Benchmark for Tl2S (P-3m1)

Volume. Calculations give 29.04 Å³/atom with a learned potential, on a structure that the potential relaxed and DFT didn't, by a learned potential, on a structure that it relaxed and DFT didn't. In the lab it is 28.71 Å³/atom (diffraction).